Ga2Al2AsSb3 (space group R3m), -1.5% uniaxial strain along [0001] by LDA => volume per atom 26.3 Å³ per atom
Al$_4$BGaN$_6$ (space group Cm, No. 8), pressurized to 6 GPa by PET-OMat-S (machine-learned potential) => volume per atom 9.7 Å³ per atom
ferroelectric LiNbO$_3$, initial space group Cc by vdW-DF-cx => volume per atom 10.7 Å³ per atom [experiment: volume = 10.62 Å³/atom (293 K, diffraction)]
HfO2 (space group P42/nmc), +3% uniaxial strain along [100] by PET-OMAD-S (machine-learned potential) => volume per atom 11.0 Å³ per atom [experiment: unstrained HfO2 (P21/c): volume = 11.53 Å³/atom (diffraction)]
GeN$_2$OSi (space group Cm, No. 8), ε$_{biax}$ = +1.5% in the (001) plane by PET-OMat-S (machine-learned potential) => volume per atom 13.4 Å³ per atom
Ag$_4$AsSbSr (space group R3m, No. 160), -1.6% [0001] uniaxial strain by PET-OMAD-S (machine-learned potential) => volume per atom 21.0 Å³ per atom
B11 AgZr (space group P4/nmm, No. 129) by rev-vdW-DF2 => volume per atom 20.0 Å³ per atom [experiment: volume = 19.85 Å³/atom (diffraction)]
MgO$_3$Zn$_2$ (space group Cmc2$_1$, No. 36) by LDA => volume per atom 11.4 Å³ per atom
fluorite O$_2$Pr, pressurized to 4 GPa by rSCAN => volume per atom 12.9 Å³ per atom [experiment: O2Pr (Fm-3m) at ambient pressure: volume = 13.08 Å³/atom (diffraction)]
As$_6$Ga$_5$In (space group P3m1, No. 156) by GFN1-xTB (tight binding) => volume per atom 24.2 Å³ per atom
CdHgSeTe (space group Pmm2, No. 25) by PBEsol+D3(BJ) => volume per atom 30.4 Å³ per atom
AlAs$_2$Ga$_2$Sb (space group P3m1, No. 156), -2% [11$\bar{2}$0] uniaxial strain by PBEsol => volume per atom 24.8 Å³ per atom
F$_3$P$_3$Pb$_2$Ti$_2$ (space group Pmmm, No. 47), ε$_{biax}$ = -4.5% in the (001) plane by PBEsol => volume per atom 16.3 Å³ per atom
Mo4Se3Te5 (space group P3m1) by rev-vdW-DF2 => volume per atom 23.4 Å³ per atom
Eu3NbB7 (space group Cmcm) by PBE+U => volume per atom 13.4 Å³ per atom
LuAlO3 (space group R3c) by PBE => volume per atom 10.3 Å³ per atom
RuCo2Si6 (space group P-3m1), at 10 GPa by PET-OMat-S (machine-learned potential) => volume per atom 12.9 Å³ per atom
CSi$_6$ (space group R3m, No. 160), -2.25% [11$\bar{2}$0] uniaxial strain by GFN1-xTB (tight binding) => volume per atom 19.6 Å³ per atom
MoN$_2$Nb (space group P$\bar{6}$m2, No. 187) by LAK => volume per atom 10.9 Å³ per atom
HfO$_6$Sr$_2$Zr (space group C2/m, No. 12) by PBEsol => volume per atom 13.6 Å³ per atom
AgHfSn (space group P$\bar{6}$2m, No. 189) by PET-OMAD-S (machine-learned potential) => volume per atom 20.1 Å³ per atom
inverse spinel Fe$_3$O$_4$, -2.4% [111] uniaxial strain by PBE (remark: not the ground state; doubtful: the cells may be in different spin or electronic states, so their differences needn't come from the stated change) => volume per atom 10.6 Å³ per atom [experiment: unstrained Fe3O4 (Fd-3m): volume = 10.50 Å³/atom (diffraction)]
GePbV$_2$ (space group Pmmm, No. 47) by PBEsol => volume per atom 16.6 Å³ per atom
tetragonal O$_3$SnSr, ε$_{biax}$ = +1.5% in the (100) plane by PBEsol => volume per atom 13.5 Å³ per atom [experiment: unstrained O3SnSr (Pnma): volume = 13.07 Å³/atom (diffraction)]